Calculated properties

With PET-MAD-S 1.6 (machine-learned potential), we obtain for BeS2Zn (Pmc2_1, #26) a volume of 16.9 Å^3/atom.
In the lab, unstrained Al3Ta (I4/mmm) shows a volume of 15.75 Å³/atom (293 K, diffraction). With SCAN, we obtain for D022 Al3Ta (I4/mmm, #139) (+2% biaxial strain in the (001) plane) a volume of 16.0 Å^3/atom.
Calculations on Ba2In2O5 (I-42m, #121) with DFT-r2SCAN yield a unit cell dimension a of 5.811 angstrom, a lattice parameter c of 9.267 angstrom, a crystallographic density D_x of 6.202 g cm⁻³ and an avg. NN distance r_NN of 2.187 angstrom.
Calculations on BrHIY (P6_3mc, #186) (at 1 GPa) with DD-PBE0 yield a calculated bandgap of 4.44 eV.
With DFT-HSE06, we obtain for ordered MoS0.5Se1.5 (C2/m, #12) (on the lattice of Zr2SSe3) a calculated bandgap of 0.00 eV.
With r2SCAN+D3(BJ), we obtain for Br2ClRh (C2/m, #12) a harmonic mean of the directional hole effective masses of 2.300 m0 and a maximum phonon frequency at Γ (simulation cell) of 302.3 cm⁻¹.
Calculations on ordered Hf0.5Zr0.5V5 (C2/m, #12) with MACE-MPA-0 (machine-learned potential) yield a lowest zone-centre optic mode frequency (negative when imaginary) of 78.71 cm⁻¹.
With HISS, we obtain for AlAs3In3Sb (R3m, #160) a calculated E_g^dir of 0.408 eV and a harmonic mean of the directional hole effective masses of 0.143 m0.
With AM05, we obtain for AgKO2 (C2/c, #15) a volume of 20.2 Å^3/atom.
Calculations on Cd3SeTe2 (P6_3mc, #186) with AM05 yield a calculated E_g^dir of 0.375 eV.
Calculations on Al5Ba2GaMg2 (C222, #21) with DFT-HSE06 yield a volume of 24.9 Å^3/atom.
Calculations on GaNSr (P4/nmm, #129) with DFT-PBEsol yield a volume of 18.2 Å^3/atom.
With DFT-r2SCAN, we obtain for Ag2CdZn3Ga2S8 (P1) a formation energy per atom of -0.80 eV atom⁻¹.
With rev-vdW-DF2, we obtain for GeIrPd (P-62m, #189) a formation energy per atom of -0.15 eV atom⁻¹.
Measurements on CdSe (hexagonal, P63mc) find a band gap of 1.74 eV. With DFT-HSE06, we obtain for CdSe (P3_121, #152) (remark: doubtful: the result may owe much to the strain of another method's geometry) a calculated E_g^dir of 1.204 eV.
Calculations on Cu2NaRbSe2 (P-3m1, #164) with DFT-PBEsol (remark: doubtful: the gap is so narrow that the bands may be crossed or inverted) yield a calculated E_g^dir of 0.103 eV.